DFT results

With ωB97X, we obtain for RbCdIrBr₄Cl₂ [C2] ((100) plane strained biaxially by +3.6%, remaining dimensions unchanged) a calculated energy gap of 8.3 eV. Calculations on W₂Mo₂Ge₃Si₅ [P4mm] with WC yield a calculated energy gap of 0.0 eV. With PBEsol, we obtain for Cd₃HgTe₄ [R3m] (at 0.5 GPa) a calculated energy gap of 0.2 eV. Experiment gives Cd0.75Hg0.25Te (alloy, F-43m) an optical gap of 1.15 eV (film, electrodeposited as x = 0.72, annealed at 300 C with Hg loss, optical absorption). With vdW-DF-C09, we obtain for Na₂MnSnI₆ [R3] a calculated energy gap of 1.1 eV. Calculations on Mg₂PtSi₂ [P4/mbm] with HSE06 yield a calculated energy gap of 0.0 eV. Calculations on NaAg2InCl6 [R3] with HSE06 yield a calculated energy gap of 3.4 eV. Calculations on HfZrSnSe₆ [P312] with r²SCAN yield a calculated energy gap of 0.2 eV. Calculations on Ni₅Ag₃ [Cmmm] (lattice parameters set to Pd₅Ag₃ values) with PBEsol yield a calculated energy gap of 0.0 eV. Calculations on Cr₂CP₂ [R3̄m] with rVV10 yield a calculated energy gap of 0.0 eV. With DD-RSH-CAM, we obtain for ScInN₂ [R3̄m] a calculated energy gap of 3.2 eV. Calculations on RbBaAs [P4/nmm] (on the lattice of RbBaSb) with HSE06 yield a calculated energy gap of 1.0 eV. With AM05, we obtain for LaAu2AgAl2 [P-3m1] a calculated energy gap of 0.0 eV. With HSEsol, we obtain for Ti₄ZrN₄ [I4/m] (lattice parameters set to Hf₄ZrN₄ values) a calculated energy gap of 0.0 eV. With r2SCAN+rVV10, we obtain for trigonal GeSb₄Te₇ a calculated energy gap of 0.3 eV. Measurements on GeSb4Te7 (amorphous) find an optical gap of 0.5 eV (film, optical transmission). With HSE06, we obtain for Mg3CdTe4 [P-43m] a calculated energy gap of 2.7 eV. Experimentally, Mg3CdTe4 (alloy, F-43m) has a band gap of 2.8 eV (film). With HSE06, we obtain for Al₃B₂P₄Sb [R3m] a calculated energy gap of 0.0 eV.